First-principles data

Hf2Co (Fd-3m) by DFT (r2SCAN) → a-axis length 11.963 angstrom; vs measured: a = 12.067 Å (Fe3W3 type)
anatase TiO2/HfO2 (001) superlattice, 3 and 1 cation planes in turn, stress-free, space group C2, the ideal anatase cell's axes a ≤ b by r2SCAN+rVV10 (remark: not checked against measurements; its symmetry isn't settled) → cell length a 3.836 angstrom, cell length b 3.836 angstrom, c-axis length 9.767 angstrom, formula unit volume Vfu 35.93 Å^3, greatest deviation of any interaxial angle from 90° 0.1 °
Mg and Zr co-doped wurtzite GaN (16.7% and 16.7% of cation sites, respectively), (0001) growth plane, -2% biaxial strain, disorder represented by a single quasi-random Ga32Mg8Zr8N48 supercell by DFT (r2SCAN) (remark: not checked against measurements) → a-axis lattice parameter 3.227 angstrom, unit-cell parameter c 5.313 angstrom
(N, F) co-doped BaTiO3 perovskite (1 N and 1 F on O sites per 8 f.u.), minimum-energy configuration among those sampled, fully optimized, Cm symmetry, a ≤ b ≤ c in pseudocubic notation by r2SCAN+rVV10 (remark: not checked against measurements) → cell length a 3.976 angstrom, cell length b 3.976 angstrom, c-axis length 4.088 angstrom, formula unit volume Vfu 64.62 Å^3, mean octahedron–anion–octahedron bond angle 173.0 °, greatest deviation of any interaxial angle from 90° 0.1 °
Hf0.5Zr0.5O2:(Gd,F) in the polar Pca2₁ phase, 3.12% cation-site Gd and 1.56% anion-site F, unstressed, disorder represented by a single Zr16Hf15GdO63F quasirandom cell by r2SCAN+rVV10 (remark: not checked against measurements) → a-axis lattice parameter 5.262 angstrom, b-axis length 5.053 angstrom, unit-cell parameter c 5.079 angstrom
a random zinc-blende InP0.25As0.75 alloy by DFT (r2SCAN) → a-axis lattice constant 6.059 angstrom, mean As-In bond distance 2.640 angstrom, mean In-P bond distance 2.575 angstrom
(Y, Nb) co-doped SrTiO3 perovskite (1 Y and 1 Nb on Ti sites per 8 f.u.), minimum-energy configuration among those sampled, fully optimized, P1 symmetry, a ≤ b ≤ c in pseudocubic notation by r2SCAN+rVV10 (remark: not checked against measurements) → cell length a 3.962 angstrom, cell length b 3.965 angstrom, c-axis length 3.969 angstrom, formula unit volume Vfu 62.35 Å^3, mean octahedron–anion–octahedron bond angle 163.7 °, greatest deviation of any interaxial angle from 90° 0.1 °
anatase TiO2/SnO2 (001) superlattice, alternating layers 1 and 1 cation planes thick, no external stress, I-4m2 structure, ideal anatase setting with a ≤ b by DFT-PBEsol (remark: not checked against measurements) → cell length a 3.844 angstrom, cell length b 3.844 angstrom, c-axis length 10.274 angstrom, formula unit volume Vfu 37.95 Å^3
polar orthorhombic Hf0.5Zr0.5O2 (space group 29) with a cation-site Ge fraction of 6.25%, (001) growth plane, -3% biaxial strain, disorder represented by a single quasi-random Hf15Zr15Ge2O64 supercell by r2SCAN+rVV10 (remark: not checked against measurements) → a-axis lattice parameter 5.119 angstrom, b-axis length 4.867 angstrom, unit-cell parameter c 5.162 angstrom
cubic (B1) Al0.67Sc0.33N with 4.17% cation-site Ti and 4.17% anion-site C substitution, unstressed, disorder represented by a single Al30Sc16Ti2C2N46 quasirandom cell by DFT (r2SCAN) (remark: not checked against measurements) → a-axis lattice parameter 4.235 angstrom
Ni2 Si2 Y1 (I4/mmm) by DFT (r2SCAN) → a-axis length 3.948 angstrom, c-axis length 9.491 angstrom; vs measured: a = 3.959, c = 9.55 Å (diffraction)
Nb5Si3 (I4/mcm) by DFT (r2SCAN) → a-axis length 6.586 angstrom, c-axis length 11.880 angstrom; vs measured: a = 6.57, c = 11.881 Å (tetragonal)
ZrNiAl-type HfRuP by RPBE (remark: the lattice has imaginary phonons at 295 K in one or more functionals) → a-axis length 6.4702 angstrom, c-axis length 3.8105 angstrom; vs measured: a = 6.414, c = 3.753 Å (powder X-ray diffraction)
orthorhombic Pca2_1 ZrO2 doped with Ge on 6.25% of the cation sites, with uncompensated vacancies on 3.12% of the O sites, unstressed, disorder represented by a single Zr30Ge2O62 quasirandom cell by DFT (r2SCAN) (remark: not checked against measurements) → a-axis lattice parameter 5.306 angstrom, b-axis length 5.063 angstrom, unit-cell parameter c 5.126 angstrom
layered hexagonal (held flat) AlN with Gd on 33.3% of the cation sites, clamped to the wurtzite phase's (0001) plane at -1% biaxial strain, one quasi-random Al32Gd16N48 cell by DFT (r2SCAN) (remark: not checked against measurements) → a-axis lattice parameter 3.322 angstrom, unit-cell parameter c 5.295 angstrom
perovskite SrTiO3 with 1 Zr for Ti in 4 formula units, (001) film at +2% biaxial strain, space group P1, pseudocubic axes a ≤ b by DFT (LDA) (remark: not checked against measurements; for one orientation of the dopants) → cell length a 3.986 angstrom, cell length b 3.986 angstrom, c-axis length 3.856 angstrom, formula unit volume Vfu 61.27 Å^3, mean octahedron–anion–octahedron bond angle 163.6 °, greatest deviation of any interaxial angle from 90° 0.1 °
Sc-substituted polar orthorhombic Hf0.5Zr0.5O2 with Sc on 12.5% of cation sites and 3.12% of the O sites vacant to compensate it, (111) growth plane, +2% biaxial strain, disorder represented by a single quasi-random Hf14Zr14Sc4O62 supercell by r2SCAN+rVV10 (remark: not checked against measurements; the polar phase is strongly distorted) → a-axis lattice parameter 5.255 angstrom, b-axis length 5.087 angstrom, unit-cell parameter c 5.113 angstrom
rock salt Al0.83Sc0.17N with compensating vacancies on 2.08% of the cation sites and compensating vacancies on 2.08% of the N sites, stress-free, one quasi-random Al39Sc8N47 cell by DFT (LDA) → a-axis lattice parameter 4.105 angstrom
wurtzite AlN with 33.3% Y on the cation sublattice, unstressed, disorder represented by a single Al32Y16N48 quasirandom cell by hybrid DFT (HSE06) (remark: not checked against measurements) → a-axis lattice parameter 3.348 angstrom, unit-cell parameter c 5.160 angstrom
layered hexagonal GaN alloyed with Ca and Si (4.17% and 4.17% of the cation sublattice, respectively), flat layers imposed, unstressed, disorder represented by a single Ga44Ca2Si2N48 quasirandom cell by DFT-PBEsol (remark: not checked against measurements) → a-axis lattice parameter 3.330 angstrom, unit-cell parameter c 4.672 angstrom
Y,Ta-codoped polar orthorhombic HfO2 (Pca2₁) with 6.25% Y and 6.25% Ta on the cation sites, (001) growth plane, +2% biaxial strain, disorder represented by a single quasi-random Hf28Y2Ta2O64 supercell by r2SCAN+rVV10 (remark: not checked against measurements) → a-axis lattice parameter 5.343 angstrom, b-axis length 5.131 angstrom, unit-cell parameter c 5.000 angstrom
substoichiometric polar Pca2_1 HfO2 with uncompensated oxygen vacancies occupying 6.25% of the O sublattice, fully relaxed Hf32O60 supercell by DFT-PBEsol (remark: not checked against measurements) → a-axis lattice parameter 5.231 angstrom, b-axis length 5.010 angstrom, unit-cell parameter c 4.999 angstrom
RP-structured Sr3Ti2O7, epitaxial (001) film at 0% misfit strain, I4/mmm symmetry, axes referred to the undistorted Ruddlesden-Popper cell, a ≤ b by DFT (LDA) (remark: not checked against measurements) → cell length a 3.850 angstrom, cell length b 3.850 angstrom, c-axis length 20.031 angstrom, formula unit volume Vfu 148.43 Å^3, mean octahedron–anion–octahedron bond angle 178.5 °
rock-salt Al0.67Sc0.33N with 18.8% Si substitution and 6.25% compensating cation vacancies (both per cation site), unstressed, disorder represented by a single Al20Sc16Si9N48 quasirandom cell by DFT (LDA) (remark: not checked against measurements) → a-axis lattice parameter 4.154 angstrom
B2 Be1 Ir5 Mg2 (P4/mbm) by DFT (r2SCAN) → a-axis length 9.208 angstrom, c-axis length 2.880 angstrom
Ba-doped rutile TiO2 with 1 Ba replacing Ti and 1 O vacancy per 12 formula units, stress-free P1 cell, most stable atomic arrangement found, axes from the ideal rutile unit cell (a ≤ b) by DFT (LDA) (remark: not checked against measurements; the rutile cell is probably only metastable; the rutile cell is partly reconstructed; the rutile cell can't hold a distortion that may lower it) → cell length a 4.565 angstrom, cell length b 4.702 angstrom, c-axis length 2.926 angstrom, formula unit volume Vfu 31.36 Å^3, greatest deviation of any interaxial angle from 90° 2.4 °
Sc-substituted AlN in the rocksalt structure (Sc cation-site fraction 25%), unstressed, disorder represented by a single Al36Sc12N48 quasirandom cell by DFT (r2SCAN) → a-axis lattice parameter 4.175 angstrom
hexagonal AlN (layered, sheets fixed flat) with an average B cation-site occupancy of 8.33% and the dopants limited to every second layer perpendicular to c, fully relaxed Al44B4N48 supercell by DFT (r2SCAN) (remark: not checked against measurements) → a-axis lattice parameter 3.231 angstrom, unit-cell parameter c 4.223 angstrom
layered hexagonal (held flat) Zn0.67Mg0.33O with uncompensated vacancies on 2.08% of the O sites, stress-free, one quasi-random Zn32Mg16O47 cell by DFT (LDA) (remark: not checked against measurements) → a-axis lattice parameter 3.396 angstrom, unit-cell parameter c 4.299 angstrom
Hf0.5Zr0.5O2 (polar orthorhombic, Pca2_1) with Sc on 6.25% of cation sites and O-site vacancies of which 1.56% of O sites are compensating and 1.56% uncompensated, unstressed, disorder represented by a single Hf15Zr15Sc2O62 quasirandom cell by hybrid DFT (HSE06) (remark: not checked against measurements) → a-axis lattice parameter 5.250 angstrom, b-axis length 5.046 angstrom, unit-cell parameter c 5.075 angstrom
wurtzite AlN doped with Sc (16.7% of all cation sites), with the dopants restricted to alternating c-planes, fully relaxed Al40Sc8N48 supercell by hybrid DFT (HSE06) → a-axis lattice parameter 3.179 angstrom, unit-cell parameter c 5.011 angstrom
Ir1 Mo3 (Pm-3n) by DFT (r2SCAN) (remark: the lattice has imaginary phonons at 295 K in one or more functionals) → a-axis length 4.968 angstrom; vs measured: a = 4.968 Å (A15)